First-principles data

[PBE+D3(BJ)] BiVSe4 (space group P-6m2): lattice parameter a = 3.503 Å, length of lattice vector c = 12.96 Å, ρ_calc = 6.942 g cm⁻³, nearest-neighbor distance averaged over all atoms = 2.713 Å, minimum first-shell coordination distance d_min of Bi = 2.883 Å, d_max from Bi to its first coordination shell = 2.883 Å
[rev-vdW-DF2] Al2NP (space group P-3m1): lattice parameter a = 2.999 Å, length of lattice vector c = 6.111 Å, ρ_calc = 3.452 g cm⁻³, nearest-neighbor distance averaged over all atoms = 2.216 Å
[GGA-PBE] SnC2Si9 (space group P3), +1% biaxial strain parallel to (0001): lattice parameter a = 6.391 Å, length of lattice vector c = 6.031 Å, ρ_calc = 3.078 g cm⁻³, nearest-neighbor distance averaged over all atoms = 2.030 Å, minimum first-shell coordination distance d_min of Si = 1.917 Å, d_max from Si to its first coordination shell = 2.418 Å
[GGA-PBE] GaAlN2 (space group P3m1): lattice parameter a = 3.174 Å, length of lattice vector c = 15.41 Å, ρ_calc = 4.623 g cm⁻³, nearest-neighbor distance averaged over all atoms = 1.926 Å
[r2SCAN meta-GGA] Sr2PdO3 (space group Immm), under uniaxial strain of +1% in the [001] direction: lattice parameter a = 3.528 Å, b-axis lattice constant = 3.999 Å, length of lattice vector c = 12.95 Å, ρ_calc = 5.990 g cm⁻³, nearest-neighbor distance averaged over all atoms = 2.191 Å, minimum first-shell coordination distance d_min of O = 2.000 Å; vs measured: Sr2PdO3 (Immm): a = 3.534, b = 3.982, c = 12.841 Å (single crystal, 296 K, single-crystal X-ray diffraction, on the paper's own axes); unstrained Sr2PdO3 (Immm): density = 6.06 g/cm³ (X-ray density, X-ray powder diffraction)
[GGA-PBE] TaNbN2 (space group P-3m1), -2.4% biaxial strain parallel to (0001): lattice parameter a = 2.904 Å, length of lattice vector c = 11.35 Å, ρ_calc = 12.10 g cm⁻³, nearest-neighbor distance averaged over all atoms = 2.192 Å, minimum first-shell coordination distance d_min of Nb = 2.191 Å, d_max from Nb to its first coordination shell = 2.202 Å
[GGA-PBE] CrVO3 (space group R32), -2% biaxial strain parallel to (0001): lattice parameter a = 4.825 Å, length of lattice vector c = 14.38 Å, ρ_calc = 5.188 g cm⁻³, nearest-neighbor distance averaged over all atoms = 1.956 Å, minimum first-shell coordination distance d_min of O = 1.954 Å, d_max from O to its first coordination shell = 2.040 Å
[r2SCAN meta-GGA] Cu3NbSe2S2 (space group Cmm2), -0.5% biaxial strain parallel to (001): lattice parameter a = 7.724 Å, b-axis lattice constant = 7.969 Å, length of lattice vector c = 5.579 Å, ρ_calc = 4.889 g cm⁻³, nearest-neighbor distance averaged over all atoms = 2.350 Å, minimum first-shell coordination distance d_min of Se = 2.439 Å
[GGA-PBEsol] Heusler Co2MnGa: lattice parameter a = 5.656 Å, ρ_calc = 8.905 g cm⁻³, nearest-neighbor distance averaged over all atoms = 2.449 Å; vs measured: a = 5.77 Å (L21 full Heusler, 300 K, powder XRD)
[GGA-PBE] NaLiNb2Se6 (space group R32), pressure: 6 GPa: lattice parameter a = 6.805 Å, length of lattice vector c = 16.21 Å, ρ_calc = 5.286 g cm⁻³, nearest-neighbor distance averaged over all atoms = 2.505 Å, minimum first-shell coordination distance d_min of Se = 2.468 Å, d_max from Se to its first coordination shell = 2.703 Å
[r2SCAN meta-GGA] NaCuH2S2 (space group Pccm): lattice parameter a = 4.683 Å, b-axis lattice constant = 6.547 Å, length of lattice vector c = 6.379 Å, ρ_calc = 2.593 g cm⁻³, nearest-neighbor distance averaged over all atoms = 1.760 Å, minimum first-shell coordination distance d_min of S = 1.353 Å
[r2SCAN+D3(BJ)] BiSbSeTe2 (space group Cm), under uniaxial strain of -2.4% in the [100] direction: lattice parameter a = 20.17 Å, b-axis lattice constant = 4.271 Å, length of lattice vector c = 7.410 Å, ρ_calc = 6.977 g cm⁻³, nearest-neighbor distance averaged over all atoms = 2.927 Å, minimum first-shell coordination distance d_min of Se = 2.719 Å
[PBE+U] LiBa3VO6 (space group R-3c): lattice parameter a = 10.17 Å, length of lattice vector c = 11.39 Å
[GGA-PBEsol] HfTiGe2 (space group Pmma), +1% biaxial strain parallel to (001): lattice parameter a = 7.654 Å, b-axis lattice constant = 3.832 Å, length of lattice vector c = 4.652 Å, ρ_calc = 9.046 g cm⁻³, nearest-neighbor distance averaged over all atoms = 2.708 Å, minimum first-shell coordination distance d_min of Hf = 2.708 Å
[r2SCAN meta-GGA] Zr2MoRu3Si3 (space group Amm2), under uniaxial strain of +1% in the [100] direction: lattice parameter a = 3.758 Å, b-axis lattice constant = 10.93 Å, length of lattice vector c = 6.676 Å, ρ_calc = 8.062 g cm⁻³, nearest-neighbor distance averaged over all atoms = 2.528 Å, minimum first-shell coordination distance d_min of Si = 2.401 Å
[GGA-PBEsol] ZnSiN2 (space group P3m1), +3.6% biaxial strain parallel to (0001): lattice parameter a = 3.153 Å, length of lattice vector c = 5.127 Å, ρ_calc = 4.569 g cm⁻³, nearest-neighbor distance averaged over all atoms = 1.805 Å, minimum first-shell coordination distance d_min of N = 1.666 Å, d_max from N to its first coordination shell = 2.096 Å
[r2SCAN meta-GGA] YNbO4 (space group P21/c), -1.2% biaxial strain in the (001) plane: lattice parameter a = 5.765 Å, b-axis lattice constant = 4.910 Å, length of lattice vector c = 5.830 Å, ρ_calc = 5.263 g cm⁻³, nearest-neighbor distance averaged over all atoms = 2.004 Å, minimum first-shell coordination distance d_min of Y = 2.190 Å; vs measured: unstrained YNbO4 (C2/c): density = 5.52 g/cm³
[GGA-PBEsol] K3Ca2SbO6 (space group Fddd), under uniaxial strain of -3.6% in the [010] direction: lattice parameter a = 7.295 Å, b-axis lattice constant = 9.469 Å, length of lattice vector c = 20.20 Å, ρ_calc = 3.953 g cm⁻³, nearest-neighbor distance averaged over all atoms = 2.222 Å, minimum first-shell coordination distance d_min of Ca = 2.301 Å
[GGA-PBE] V6Cu2CO (space group P4/mmm), -1.5% biaxial strain parallel to (001): lattice parameter a = 3.867 Å, length of lattice vector c = 7.922 Å, ρ_calc = 6.460 g cm⁻³, nearest-neighbor distance averaged over all atoms = 2.102 Å, minimum first-shell coordination distance d_min of O = 1.933 Å, d_max from O to its first coordination shell = 1.986 Å
[GGA-PBE] MgZnSe2 (space group P3m1), +0.8% biaxial strain parallel to (0001): lattice parameter a = 4.180 Å, length of lattice vector c = 6.748 Å, ρ_calc = 4.027 g cm⁻³, nearest-neighbor distance averaged over all atoms = 2.520 Å, minimum first-shell coordination distance d_min of Zn = 2.488 Å, d_max from Zn to its first coordination shell = 2.536 Å
[GGA-PBEsol] In2SeS, sheet: lattice parameter a = 3.908 Å, nearest-neighbor distance averaged over all atoms = 2.575 Å, thickness d from the bottommost to the topmost atom = 5.246 Å
[GGA-PBE] In2Al2BN5 (space group R3m): lattice parameter a = 3.204 Å, length of lattice vector c = 39.79 Å, ρ_calc = 5.133 g cm⁻³, nearest-neighbor distance averaged over all atoms = 1.843 Å, minimum first-shell coordination distance d_min of N = 1.473 Å, d_max from N to its first coordination shell = 2.164 Å
[PBE+U] Li2Fe4OF8 (space group Cc): lattice parameter a = 9.390 Å, b-axis lattice constant = 5.247 Å, length of lattice vector c = 14.45 Å, angle between the a and c axes of the conventional cell = 91.90 °
[GGA-PBE] InGa5P3As3 (space group P3m1), pressure: 1.5 GPa: lattice parameter a = 4.002 Å, length of lattice vector c = 19.62 Å, ρ_calc = 4.766 g cm⁻³, nearest-neighbor distance averaged over all atoms = 2.413 Å, minimum first-shell coordination distance d_min of As = 2.457 Å, d_max from As to its first coordination shell = 2.642 Å
[GGA-PBE] ZrSn3S8, 2D slab, in-plane uniaxial ε = -0.75%, ⊥ shortest lattice translation: lattice parameter a = 3.692 Å, b-axis lattice constant = 12.76 Å, nearest-neighbor distance averaged over all atoms = 2.582 Å, thickness d from the bottommost to the topmost atom = 3.022 Å, minimum first-shell coordination distance d_min of Zr = 2.572 Å, d_max from Zr to its first coordination shell = 2.615 Å
[GGA-PBEsol] ilmenite-type LiNbO3, pressure: 12 GPa: lattice parameter a = 5.069 Å, length of lattice vector c = 13.32 Å, ρ_calc = 4.970 g cm⁻³, nearest-neighbor distance averaged over all atoms = 1.899 Å, minimum first-shell coordination distance d_min of O = 1.873 Å, d_max from O to its first coordination shell = 2.121 Å; vs measured: LiNbO3 (R-3) at ambient pressure: a = 5.212, c = 14.356 Å (diffraction); LiNbO3 (R3c) at ambient pressure: density = 4.64 g/cm³ (298 K)
[GGA-PBEsol] MgCoO2 (space group Pmn21), +1% biaxial strain parallel to (010): lattice parameter a = 3.262 Å, b-axis lattice constant = 5.541 Å, length of lattice vector c = 5.159 Å, ρ_calc = 4.105 g cm⁻³, nearest-neighbor distance averaged over all atoms = 1.957 Å, minimum first-shell coordination distance d_min of O = 1.951 Å
[GGA-PBE] YMn4Sn8 (space group I4/mmm): lattice parameter a = 9.861 Å, length of lattice vector c = 5.880 Å
[r2SCAN meta-GGA] RbAu4In6 (space group P-6m2): lattice parameter a = 8.192 Å, length of lattice vector c = 4.480 Å, ρ_calc = 9.962 g cm⁻³, nearest-neighbor distance averaged over all atoms = 2.924 Å; vs measured: a = 8.079, c = 4.486 Å (293 K, diffraction)
[GGA-PBE] Sm4Fe3Sn8 (space group Pmm2): lattice parameter a = 4.573 Å, b-axis lattice constant = 4.576 Å, length of lattice vector c = 17.34 Å
[GGA-PBEsol] TiSiO4 (space group Cmmm), +1.5% biaxial strain parallel to (001): lattice parameter a = 6.332 Å, b-axis lattice constant = 6.389 Å, length of lattice vector c = 2.763 Å, ρ_calc = 4.158 g cm⁻³, nearest-neighbor distance averaged over all atoms = 1.836 Å, minimum first-shell coordination distance d_min of O = 1.805 Å
[r2SCAN meta-GGA] Nb5C6 (space group P63/mcm): lattice parameter a = 5.499 Å, length of lattice vector c = 10.10 Å, ρ_calc = 6.741 g cm⁻³, nearest-neighbor distance averaged over all atoms = 2.212 Å